DFT results

| Formula | Symmetry | System | Functional | Remark | Result | measured |
|---|---|---|---|---|---|---|
| tetragonal BaRhIrSn2 | #119 | - | HSE06 | without LO-TO splitting | maximum zone-center phonon frequency (no LO-TO splitting) 218 1/cm | - |
| cubic Ca3GeO5 | #215 | - | PBEsol | - | calculated electronic band gap 2.5 eV | - |
| Ba2IrCuAl4 | Amm2 | -1.2% biaxial strain in the (100) plane | r2SCAN | - | distance from Ir to its farthest first-shell neighbor 2.553 Å; perpendicular strain ε_⊥ along the (100) normal 0.765 % | - |
| cubic TaFe4Hg | #216 | - | r2SCAN | - | magnetization M 1.4 μB per atom | - |
| monoclinic CsRbLiSb | #11 | - | AM05 | - | θ_D^el 130.3 K | - |
| rhombohedral BaB2PbO6 | #148 | - | LDA | - | hole effective mass m_h* harmonically averaged over directions 2.653 mₑ | - |
| MgPd2Ag | F-43m | - | MACE-MPA-0 (machine-learned potential) | - | ΔE_f -0.4 eV atom⁻¹ | - |
| tetragonal Ti5WZn2 | #139 | - | PBEsol | without LO-TO splitting | maximum zone-center phonon frequency (no LO-TO splitting) 262 1/cm | - |
| Li2Ge4O9 | Pca21 | - | HISS | - | calculated electronic band gap 6.2 eV | - |
| monoclinic C5H8F4N2O | #15 | at p = 1.5 GPa | rVV10 | - | cell volume per atom 8 A^3/atom | C5H8F4N2O (C2/c) at ambient pressure: volume 9.04 Å³/atom (93 K, diffraction) |
| monoclinic Mg3Al2P4 | #15 | at p = 1.5 GPa | PBEsol | - | E_onset (α = 10 μm⁻¹) 2.583 eV; R at 589 nm 34.87 %; n at 589 nm 3.881; optical extinction coefficient at a wavelength of 589 nm 0.102; n at 193 nm 1.161; optical extinction coefficient at a wavelength of 193 nm 2.688 | - |
| monoclinic Ca4Bi3SbO14 | #12 | - | rMS-RPBEl | doubtful: it includes the strain energy of another functional's geometry | ΔE_f -1.6 eV atom⁻¹ | - |
| rhombohedral MgFeCl6 | #148 | AFM stacking of FM (0001) layers | PBEsol | - | calculated electronic band gap 0.0 eV | - |
| MgCd2HgS4 | P3m1 | - | r2SCAN | - | θ_D^el 216.0 K | - |
| cubic Ti2Ru6C | #225 | - | AM05 | - | calculated electronic band gap 0.0 eV | - |
| tetragonal ordered LuW0.5Mo0.5 | #99 | - | PBEsol | - | cell volume per atom 21 A^3/atom | - |